Computed values

r²SCAN+U+rVV10 predicts that KTiSnCl6 [C2/c] has a magnetisation of 0.045 T.
r²SCAN+U gives ZnNiCrO₄ [Imma] a magnetisation of 0.66 T and a spin polarisation at Fermi level of 100 %.
r2SCAN predicts that TiFeP [P2₁/m] has a magnetisation of 0.15 T and a spin polarisation at Fermi level of -25 %.
r2SCAN predicts that Sc5TiIn2 [Amm2] has a magnetisation of 0.30 T and a spin polarisation at Fermi level of 46 %.
r2SCAN predicts that Mo2Ni3Ir4 [C2/m] has a magnetisation of 0.046 T and a spin polarisation at Fermi level of -8 %.
r²SCAN+U gives ScCrO₄ [C222₁] a magnetisation of 0.15 T.
r²SCAN+rVV10 gives La₆NiCl₁₁ [C2/m] a magnetisation of 0.024 T.
r²SCAN+U predicts that Sr₂TiNbO₆ [P4/mmm] has a magnetisation of 0.024 T and a spin polarisation at Fermi level of 11 %.
r2SCAN predicts that Ni₂Rh₇Ir₂ [P1̄] has a magnetisation of 0.21 T and a spin polarisation at Fermi level of -1 %.
r2SCAN predicts that AmClF₂ [Cmcm] has a magnetisation of 1.00 T.
r²SCAN+rVV10 predicts that C₄H₆CuO₆ [P2₁/c] has a magnetisation of 0.078 T.
r2SCAN gives MnCuAu₂ [P4/mmm] a magnetisation of 0.82 T and a spin polarisation at Fermi level of -7 %.
r2SCAN predicts that Sr₂ZnSi [Amm2] has a magnetisation of 0.022 T and a spin polarisation at Fermi level of 24 %.
r²SCAN+rVV10 predicts that C₉H₁₀CuN₆O [P1̄] has a magnetisation of 0.046 T.
r²SCAN+rVV10 predicts that Sr8SbP4 [C2/m] has a magnetisation of 0.019 T and a spin polarisation at Fermi level of 52 %.
r2SCAN predicts that TiNi₉As₂ [P4/mmm] has a magnetisation of 0.075 T and a spin polarisation at Fermi level of 26 %.
r2SCAN gives Sr₄Zn₃Al [Pmm2] a magnetisation of 0.034 T and a spin polarisation at Fermi level of -1 %.
r²SCAN+U predicts that NaCeIn2Br6 [R3] has a magnetisation of 0.032 T.
r2SCAN predicts that Ca4ZnGa [P4/mmm] has a magnetisation of 0.030 T and a spin polarisation at Fermi level of 0.0 %.
r2SCAN predicts that La₂AuGa [Amm2] has a magnetisation of 0.013 T and a spin polarisation at Fermi level of 8 %.
r²SCAN+U+rVV10 predicts that CsBaNiCl6 [I-4m2] has a magnetisation of 0.051 T and a spin polarisation at Fermi level of 100 %.
r²SCAN+rVV10 predicts that Cr4GeTe8 [F-43m] has a magnetisation of 0.37 T and a spin polarisation at Fermi level of 49 %.
r²SCAN+U predicts that Ce₃O₄Te [P4/mmm] has a magnetisation of 0.16 T and a spin polarisation at Fermi level of 100 %.
r²SCAN+U predicts that Ti₂V(PO₄)₃ [R3̄c] has a magnetisation of 0.11 T.
r2SCAN predicts that CuV₂S₄ [F4̄3m] has a magnetisation of 0.29 T.
r²SCAN+U gives KU₂(PO₄)₃ [R3̄c] a magnetisation of 0.15 T.
r²SCAN+U gives V₇O₁₃ [P1] a magnetisation of 0.52 T.
r²SCAN+U gives Ca₂LaMn₂O₇ [I4/mmm] a magnetisation of 0.58 T and a spin polarisation at Fermi level of 100 %.
r2SCAN gives LiCeGe₂ [Pnma] a magnetisation of 0.15 T and a spin polarisation at Fermi level of -3 %.
r2SCAN predicts that LiEu₂AlSi₂ [Ibam] has a magnetisation of 1.24 T and a spin polarisation at Fermi level of 89 %.
r2SCAN predicts that NaCoVSe₃ [P2₁/m] has a magnetisation of 0.072 T and a spin polarisation at Fermi level of -35 %.
r2SCAN gives CuAu-type NiPt a magnetisation of 0.57 T and a spin polarisation at Fermi level of -61 %. In the lab, Ni0.5Pt0.5 (alloy, Fm-3m) shows a saturation moment per atom of 0.22 μB (average moment per atom).